formula, space group, case, method, result, experiment
Y3O4Cl, "Cmcm, orthorhombic", -, r2SCAN, bulk modulus B0 111 GPa, -
Ti-Pd-Zn compound Ti6Pd5Zn, "Cmmm, orthorhombic", -, r2SCAN, zinc electric field gradient (Vzz) -3.56 ×10²¹ V/m²; ηQ(Zn) 0.11; Zn quadrupolar coupling constant CQ (absolute value) 10.5 MHz; frequency of the uppermost Zn NQR line 3.14 MHz, -
hafnium titanium cobalt telluride Hf3Ti3CoTe2, "P-62m, hexagonal", -, r2SCAN, 5d-projected local density of states at the Fermi level per eV per hafnium atom 0.55; 3d-projected local density of states at the Fermi level per eV per titanium atom 1.03; 3d-projected local density of states at the Fermi level per eV per cobalt atom 0.45; 5s-projected local density of states at the Fermi level per eV per tellurium atom 0.007; 5p-projected local density of states at the Fermi level per eV per tellurium atom 0.030, -
Ca-Mg-Ga compound Ca3Mg2Ga, "Cmmm, orthorhombic", -, r2SCAN, real permittivity ε′ at 633 nm -6.8; absorptive part ε2 of the complex permittivity for 633 nm light 12, -
In-Bi compound In8Bi, "I4/mmm, tetragonal", -, r2SCAN, average volume per atom 27.3 A^3/atom, -
LiCrBO3, "P-1, triclinic", -, r2SCAN+U, average electron effective mass 3.10 m_e, -
Ti-Rh-In compound TiRh6In5, "Cmmm, orthorhombic", -, r2SCAN, unscreened plasma energy of the conduction electrons 3.61 eV; minimum Drude plasma frequency over polarization directions 2.76 eV; lowest-energy plasmon 12.21 eV; total solar absorptance of an opaque surface 45 %; daylight transmittance of a 10 nm film 19 %; width of the energy range where the principal components of Re ε differ in sign 0.00 eV, -
SrZnSbH, "P4/nmm, tetragonal", Sb-121 Moessbauer spectrometry, r2SCAN, Sb Mössbauer isomer shift with respect to InSb 0.90 mm/s; quadrupole coupling eQV_zz at the Sb site -0.42 mm/s; antimony electric field gradient (Vzz) 0.97 ×10²¹ V/m²; ηQ(Sb) 0.00, -
Ti-V-Ir compound TiV4Ir5, "Pmma, orthorhombic", Ir-193 Moessbauer spectrometry, r2SCAN, average isomer shift relative to Ir metal 1.27 mm/s, -
TlReOCl4, C2/m, -, r2SCAN+rVV10, highest spin moment in any atom-centred sphere 0.69 Bohr magnetons, -
Cu3OF5, "P-1, triclinic", -, r2SCAN, saturation magnetization 0.24 T; spin polarization of the density of states at the Fermi level -100 %, -
Sc-Mg-Co compound Sc4MgCo3, "P4/mmm, tetragonal", -, r2SCAN, bulk modulus B0 76 GPa, -
calcium lanthanum iridium oxide Ca2LaIrO6, "P21/c, monoclinic", -, r2SCAN, saturation magnetization 0.17 T; spin polarization of the density of states at the Fermi level -100 %, -
Cr2AlC, R-3m, -, r2SCAN, width of the energy range where the principal components of Re ε differ in sign 0.00 eV; average imaginary part of the interband relative permittivity (800–2500 nm) 38, -
Zr-Ga-Al compound Zr4Ga5Al, "P4/m, tetragonal", -, r2SCAN, number of 3p electrons per aluminum atom in filled states 2.2; centre of gravity of the occupied Al 3p states with respect to the Fermi energy -2.89 eV, -
K5CuPoO2, "P4/mmm, tetragonal", -, r2SCAN+rVV10 shifted to the HSE06 gap, refractive index perpendicular to the c axis at 589 nm 1.90; refractive index along the c axis at 589 nm 1.97, -
sodium silver indium sulfide NaAgIn2S4, "I-4, tetragonal", -, r2SCAN+rVV10, formation energy from the elements -0.79 eV/atom, -
Y5GeSe4, "I4/m, tetragonal", -, r2SCAN, width of the energy range where the principal components of Re ε differ in sign 0.00 eV; average imaginary part of the interband relative permittivity (800–2500 nm) 3.7, -
Cs10O3I4, "I4/mmm, tetragonal", -, r2SCAN+rVV10, average net Bader charge per Cs atom 0.77 e; average net Bader charge per O atom -1.49 e; average net Bader charge per I atom -0.81 e, -
ScAg2Zn6, Immm, -, r2SCAN, "perceptual lightness L* 85; CIELAB a* 0.00; b* 2; CIE 1976 a,b chroma 2", -
nickel gallium boride Ni4GaB, "Immm, orthorhombic", -, r2SCAN, real permittivity ε′ at 633 nm -8.3; absorptive part ε2 of the complex permittivity for 633 nm light 15, -
Zr-Nb-Au compound Zr6NbAu, "I4/mmm, tetragonal", -, r2SCAN, density of states at the Fermi level 1.07 per eV per atom, -
Mg-Zr-Au compound Mg2Zr3Au3, "P63/mcm, hexagonal", -, r2SCAN, magnesium electric field gradient (Vzz) 0.13 ×10²¹ V/m²; ηQ(Mg) 0.00; Mg quadrupolar coupling constant CQ (absolute value) 0.618 MHz; frequency of the uppermost Mg NQR line 0.185 MHz; zirconium electric field gradient (Vzz) -4.39 ×10²¹ V/m²; ηQ(Zr) 0.25, -
Sr2MgWO6, I4/m, -, GW (G0W0@r2SCAN), theoretical band gap 5.07 eV, "optical gap 3.6 eV (at room temperature, from the onset of optical absorption)"